D022 TiAl3 by PBEsol -> unit-cell edge length a 3.817 Å, length of lattice vector c 8.556 Å [lab value: a = 3.854, c = 8.584 Å (diffraction)]
Hg3Se2Br2 (No. 12) by HSE06, corrected for spin-orbit coupling -> calculated smallest direct band-gap energy E_g,dir 2.65 eV [lab value: band gap 2.22 eV (direct)]